Calculated properties

Within r2SCAN, ordered AgGaS1.5Se0.5 (space group C2, no. 5) is found to have an energy of formation of -0.62 eV per atom.
ZnNiSb2 (space group P-3m1, no. 164) was studied in vdW-DF-C09, where its volume equals 19.7 Å³ per atom.
Within PET-OMat-S (machine-learned potential), Y6In2GaP3 (space group C2/m, no. 12) (biaxially strained by -0.5% in the (010) plane) is found to have a lowest optical phonon at the zone centre (negative if imaginary) of 46.70 cm⁻¹.
HfAgGa (space group P-6m2, no. 187) was studied in rev-vdW-DF2, where its energy of formation equals -0.29 eV per atom.
LaPdZn2Si (space group I4mm, no. 107) was studied in r2SCAN+SOC, where its volume equals 19.0 Å³ per atom.
ordered Ba0.5Sr0.5S0.25Se0.75 (space group Pmmm, no. 47) was studied in r2SCAN+D3(BJ)-ATM, where its static permittivity equals 12.8.
Cs3AgF6 (space group P-1, no. 2) (pressurized to 4 GPa) was studied in HSE06 (remark: doubtful: the cells may be in different spin or electronic states, so their differences needn't come from the stated change), where its volume equals 20.1 Å³ per atom.
Heusler FeCo2In was studied in SevenNet-l3i5 (machine-learned potential), where its volume equals 13.4 Å³ per atom. Experimentally, it has a volume of 11.67 Å³/atom (diffraction).
Zr4CoPd (space group P4/mmm, no. 123) was studied in rev-vdW-DF2, where its density of states within about 0.2 eV of the Fermi level equals 0.899 states/eV per atom, its spin polarisation near the Fermi level equals -4.80 % and its largest spin moment on one atom equals 0.705 μB.
LiCuGa2SeS3 (space group Cm, no. 8) was studied in HSE06, where its mean distance from Se to its 4 nearest neighbours equals 2.439 Å and its mean distance from S to its 4 nearest neighbours equals 2.328 Å.
ordered In0.75Al0.25As0.25Sb0.75 (space group P3m1, no. 156) was studied in HSE06, where its elastic constant C44 equals 21.79 GPa, its Poisson's ratio (Hill average) equals 0.275, its Vickers hardness (empirical estimate) equals 3.958 GPa, its longitudinal speed of sound in a polycrystal equals 4.000 km/s, its transverse speed of sound in a polycrystal equals 2.229 km/s and its elastic Debye temperature equals 232.9 K.
Within PBEsol, rhombohedral Ni3C (biaxially strained by +1% in the (10-10) plane) is found to have a volume of 9.6 Å³ per atom.
Within PET-OMat-S (machine-learned potential), TiIr7 (space group Fm-3m) (+2% biaxial strain in the (001) plane, other dimensions held) (remark: without LO-TO splitting) is found to have a top optical phonon of 182 cm⁻¹.
Within HSE06, ordered Sr2Si0.5Ge0.5O4 (space group F222, no. 22) is found to have a calculated band gap of 5.35 eV.
ferroelectric LiTaO3 (biaxially strained by +1.6% in the (10-10) plane) was studied in PBEsol (remark: doubtful: two programs disagree under PBEsol), where its static permittivity equals 41.2. As measured, unstrained LiTaO3 (R3c) has a static permittivity of 41.
Within PBEsol+SOC, CsCl-type MnPd (remark: not the ground state) is found to have a density of states within about 0.2 eV of the Fermi level of 0.579 states/eV per atom, a largest spin moment on one atom of 3.915 μB and a largest orbital moment on one atom, in size of 0.027 μB. As measured, MnPd (P4/mmm) has an ordered moment of 4.4 μB (for Mn, neutron diffraction).